Simulation summary

[r²SCAN+rVV10] MnAsSe4 (#12), at a temperature of 600 K: median speed of heat-carrying phonons along the lowest-κ direction = 1.3 km s⁻¹, median τ of heat-carrying phonons along the direction of lowest κ = 26 ps
[r²SCAN+SOC] Cu2ZnSnTe3Se (#8), negative charge carriers (e⁻) (remark: The undoped crystal's own electrons and holes change the coefficient by 10 μV/K or more up to 10¹⁹ per cm³ at 300 K, up to 10²⁰ at 600 K and up to 10²⁰ at 900 K, and the second set's often at heavier doping and lower temperature too. Those values, of which some even have their sign reversed, hang on the overlap, and on giving electrons and holes the same relaxation time. r2SCAN can close a real gap. HSE06 gives these bands a gap of 0.27 eV): Seebeck coefficient S at T = 900 K and doping concentration 1e+18 cm⁻³ = -12 μV K⁻¹, Seebeck coefficient S at T = 900 K and doping concentration 1e+19 cm⁻³ = -19 μV K⁻¹, Seebeck coefficient S at T = 900 K and doping concentration 1e+20 cm⁻³ = -75 μV K⁻¹, Seebeck coefficient S at T = 900 K and doping concentration 1e+21 cm⁻³ = -68 μV K⁻¹
[DFT-r2SCAN] Sr4Zr4O11 (#6): average phonon frequency of the Sr atoms = 124 cm-1, average phonon frequency of the Zr atoms = 222 cm-1, average phonon frequency of the O atoms = 367 cm-1
[r²SCAN+SOC] CaAg2S2 (#164): carrier concentration n = p in the undoped material at 900 K = 3.2e+16 cm⁻³
[DFT-r2SCAN] BaErAgS3 (#12): specific heat at constant volume at 298 K = 0.278 J g⁻¹ K⁻¹
[DFT-r2SCAN] hcp Hf (#194): αa (300 K) = 5.6 ppm/K, b-axis CTE at 300 K = 5.6 ppm/K, coefficient of thermal expansion (CTE) in the c direction at 300 K = 7.9 ppm/K; vs experiment: linear thermal expansion coefficient = 5.9 10⁻⁶/K (polycrystal, 298 K, CRC Handbook value), linear thermal expansion coefficient = 5.9 10⁻⁶/K (hcp, 273 to 1273 K)
[DFT-r2SCAN] HfZr3O8 (#1): upper bound on the polarization switching barrier = 50.4 meV per atom, polar double-well depth (upper bound) = 39.2 meV per atom, upper bound on the ideal switching field = 60.7 MV/cm, excess energy of the non-polar reference phase over the polar crystal = 45.0 meV per atom
[HSE06+SOC] Cd2P2O7 (#2), hole carriers: Seebeck coefficient S at T = 300 K and doping concentration 1e+18 cm⁻³ = 657 μV K⁻¹, Seebeck coefficient S at T = 300 K and doping concentration 1e+19 cm⁻³ = 459 μV K⁻¹, Seebeck coefficient S at T = 300 K and doping concentration 1e+20 cm⁻³ = 264 μV K⁻¹, Seebeck coefficient S at T = 300 K and doping concentration 1e+21 cm⁻³ = 102 μV K⁻¹
[DFT-r2SCAN] PbPdO2 (Imma): mean atomic volume = 15.2 Å³/atom; vs experiment: volume = 15.05 Å³/atom (diffraction)
[r²SCAN+U] Cs2TlFeF6 (#225): energy above the convex hull = 0.0 meV per atom, density ρ = 5.41 g/cm³, formation energy with SOC = -2.708 eV/atom
[DFT-r2SCAN] Na2PtO2 (#71): dimensionless Fröhlich coupling strength for electrons = 2.21, Eb (electron polaron) = 102 meV, electron effective mass including polaronic renormalisation = 1.5 m₀, mean energy of the longitudinal polar phonons = 46 meV
[r²SCAN+rVV10] ZnCr2Te4 (#227): mean atomic volume = 26.1 Å³/atom
[DFT-r2SCAN] Al3O3N (R-3m): dimensionless Fröhlich coupling strength for electrons = 1.41, Eb (electron polaron) = 149 meV, electron effective mass including polaronic renormalisation = 0.51 m₀, hole Fröhlich coupling constant = 3.19, polaronic binding energy of a hole = 344 meV, m* (hole polaron) = 3.9 m₀
[DFT-r2SCAN] Ba4HfRu3O12 (#166): Ba root mean square displacement (1D RMSD) at 0 K = 0.038 Å, Hf root mean square displacement (1D RMSD) at 0 K = 0.027 Å, Ru root mean square displacement (1D RMSD) at 0 K = 0.030 Å, O root mean square displacement (1D RMSD) at 0 K = 0.059 Å
[r²SCAN+SOC] RbAuF6 (#148), negative charge carriers (e⁻) (remark: The electrons are so heavy that they may hop rather than move in bands, which the calculation assumes): Seebeck coefficient S at T = 300 K and doping concentration 1e+18 cm⁻³ = -847 μV K⁻¹, Seebeck coefficient S at T = 300 K and doping concentration 1e+19 cm⁻³ = -648 μV K⁻¹, Seebeck coefficient S at T = 300 K and doping concentration 1e+20 cm⁻³ = -450 μV K⁻¹, Seebeck coefficient S at T = 300 K and doping concentration 1e+21 cm⁻³ = -251 μV K⁻¹
[HSE06+SOC] Ba3SnO4 (#31), negative charge carriers (e⁻): Seebeck coefficient S at T = 600 K and doping concentration 1e+18 cm⁻³ = -662 μV K⁻¹, Seebeck coefficient S at T = 600 K and doping concentration 1e+19 cm⁻³ = -464 μV K⁻¹, Seebeck coefficient S at T = 600 K and doping concentration 1e+20 cm⁻³ = -272 μV K⁻¹, Seebeck coefficient S at T = 600 K and doping concentration 1e+21 cm⁻³ = -107 μV K⁻¹
[DFT-r2SCAN] AlN: phonon free energy at 50 K = 99 meV per atom, phonon free energy at 100 K = 99 meV per atom, phonon free energy at 200 K = 96 meV per atom, phonon free energy at 298 K = 88 meV per atom, phonon free energy at 600 K = 36 meV per atom, phonon free energy at 1000 K = -85 meV per atom
[r²SCAN+SOC] BaYCuTeSe2 (#63), negative charge carriers (e⁻) (remark: The undoped crystal's own electrons and holes change the coefficient by 10 μV/K or more up to 10¹⁸ per cm³ at 900 K, and the second set's often at heavier doping and lower temperature too. Those values hang on the gap, and on giving electrons and holes the same relaxation time. r2SCAN usually makes a gap too narrow. HSE06 gives these bands a gap of 1.32 eV): Seebeck coefficient S at T = 600 K and doping concentration 1e+18 cm⁻³ = -541 μV K⁻¹, Seebeck coefficient S at T = 600 K and doping concentration 1e+19 cm⁻³ = -344 μV K⁻¹, Seebeck coefficient S at T = 600 K and doping concentration 1e+20 cm⁻³ = -160 μV K⁻¹, Seebeck coefficient S at T = 600 K and doping concentration 1e+21 cm⁻³ = -45 μV K⁻¹
[r²SCAN+rVV10] Ga2Te3 (#44), at a temperature of 600 K: cubic anharmonic force as a percentage of the harmonic force at classical thermal displacements = 27, percentage contribution of four-phonon processes to the scattering of heat-carrying phonons = 22, tunnelling contribution as a percentage of thermal conductivity = 4
[DFT-r2SCAN] Mg2AlTaN4 (#31): RMS atomic displacement (Ta, a axis, 298 K) = 0.052 Å, Ta rms displacement from equilibrium along b, ⟨u_b²⟩^(1/2), at 298 K = 0.053 Å, rms vibrational amplitude of tantalum in the c direction at 298 K = 0.061 Å, RMS atomic displacement (N, a axis, 298 K) = 0.067 Å, N rms displacement from equilibrium along b, ⟨u_b²⟩^(1/2), at 298 K = 0.067 Å, rms vibrational amplitude of nitrogen in the c direction at 298 K = 0.074 Å
[r²SCAN and r²SCAN+rVV10] Ba4SbPO (#107) (remark: signs depend on the cell's orientation): linear electro-optic coefficient r33 = -5.45 pm/V, linear electro-optic coefficient r51 = 4.79 pm/V, linear electro-optic coefficient r13 = 3.37 pm/V
[HSE06+SOC] Ga2GeS (#122), hole carriers: Seebeck coefficient S at T = 300 K and doping concentration 1e+18 cm⁻³ = 588 μV K⁻¹, Seebeck coefficient S at T = 300 K and doping concentration 1e+19 cm⁻³ = 395 μV K⁻¹, Seebeck coefficient S at T = 300 K and doping concentration 1e+20 cm⁻³ = 228 μV K⁻¹, Seebeck coefficient S at T = 300 K and doping concentration 1e+21 cm⁻³ = 89 μV K⁻¹
[DFT-r2SCAN] sodium electro-sodalite (Na4Al3Si3O12), at a temperature of 300 K: frequency below which phonons contribute 50% of κL = 44 cm-1, frequency below which phonons contribute 90% of κL = 152 cm-1
[r²SCAN+rVV10] monoclinic MnSb2S4 (remark: without LO-TO splitting): maximum zone-center phonon frequency (no LO-TO splitting) = 332 cm-1